| crystal | symmetry | system | method | atomic volume [Å³/atom] | experiment |
|---|---|---|---|---|---|
| K2NiF4-type K₂CoF₄ | I4/mmm, tetragonal | - | r²SCAN | 15 | - |
| AgCuAl₂ | P3̄m1, trigonal | - | GGA-PBE | 18 | - |
| α-WC | - | - | PET-OMat-S (machine-learned potential) | 11 | volume 10.32 Å³/atom (diffraction) |
| GeSi₂ | P3̄m1, trigonal | +2.4% isotropic strain within the (0001) plane | Tersoff (force field) | 22 | - |
| ordered TiS₁.₇₅Te₀.₂₅ | R3m, rhombohedral | - | GGA-PBEsol | 19 | - |
| CoPd2NiGe4 | Pm | - | GGA-PBE | 15 | - |
| Nb₅N₆ | P6₃/mcm, hexagonal | +2.4% [112̄0] uniaxial strain | PET-OMAD-S (machine-learned potential) | 11 | unstrained Nb5N6 (P63/mcm): volume 11.02 Å³/atom (diffraction) |
| GeBi₂Te₄ | R3̄m, rhombohedral | -1% isotropic strain within the (0001) plane | rev-vdW-DF2 | 32 | unstrained GeBi2Te4 (R-3m): volume 29.61 Å³/atom (diffraction) |
| K₂SeO | P6₃mc, hexagonal | -1.6% [0001] uniaxial strain | LDA | 23 | - |
| NaLaHf₂Te₆ | Amm2, orthorhombic | - | GGA-PBE | 36 | - |
| ordered Ge₀.₂₅Si₀.₇₅O₂ | P321, trigonal | P321 site ordering, fraction of unlike pairs = 12% | GGA-PBE | 17 | - |
| ordered BaZr₀.₅Ti₀.₅O₃ | P4/mmm, tetragonal | +1.5% [110] uniaxial strain | GGA-PBEsol | 14 | - |
| Mn₂SnTiO₆ | R3, rhombohedral | - | SevenNet-0 (machine-learned potential) | 12 | - |
| Ba₃ZrSn₂O₉ | P3̄m1, trigonal | - | SevenNet-l3i5 (machine-learned potential) | 15 | - |
| NiTa₂O₆ | P1̄, triclinic | - | PET-OMat-S (machine-learned potential) | 13 | NiTa2O6 (P42/mnm): volume 11.33 Å³/atom (diffraction) |
| ordered Cd₀.₂₅Zn₀.₇₅O | Amm2, orthorhombic | +4.5% isotropic strain within the (001) plane | GGA-PBE | 14 | - |